Benchmark for Ca2BN2H (Pnma)

### Volume
| source | value | notes |
|---|---|---|
| r2SCAN | 13.88 Å³/atom | calculated |
| lab | 14.04 Å³/atom | diffraction |

### Density
| source | value | notes |
|---|---|---|
| r2SCAN | 2.39 g/cm³ | calculated |
| lab | 2.365 g/cm³ | orthorhombic, calculated from X-ray cell |